Q: What does PET-OMAD-S (machine-learned potential) give for Hf3TiH8 in I4/mmm, No. 139?
A: The volume is 8.1 Å³/atom.

Task: estimate the DFT (PBEsol) result for C in Fd-3m, No. 227 (at 3 GPa).
Answer: volume 5.6 Å³/atom
Experimentally, C (Fd-3m) at ambient pressure has a volume of 5.67 Å³/atom (diffraction).

Q: What does PBE+D3(BJ) give for K3LiI4 in Pm-3m, No. 221?
A: The volume is 39.6 Å³/atom.

Task: estimate the DFT (PBE) result for zinc blende GaSb in F-43m, No. 216 (-2.4% biaxial strain in the (001) plane).
Answer: volume 29.2 Å³/atom

Task: estimate the DFT (r2SCAN) result for ZrNbN2 in P-6m2, No. 187.
Answer: volume 11.3 Å³/atom

Q: What does PET-OMAD-S (machine-learned potential) give for delta-AuSn in P63/mmc (+2% biaxial strain in the (11-20) plane)?
A: The volume is 22.8 Å³/atom.
Experiment gives unstrained AuSn (P63/mmc) a volume of 22.35 Å³/atom (diffraction).

Task: estimate the DFT (PBE) result for TaW2Nb in Pmmm.
Answer: volume 17.0 Å³/atom

Q: What does DFT (r2SCAN) give for rhombohedral GeTe?
A: The volume is 27.9 Å³/atom.
Experimentally, GeTe (Fm-3m) has a volume of 27.27 Å³/atom (diffraction).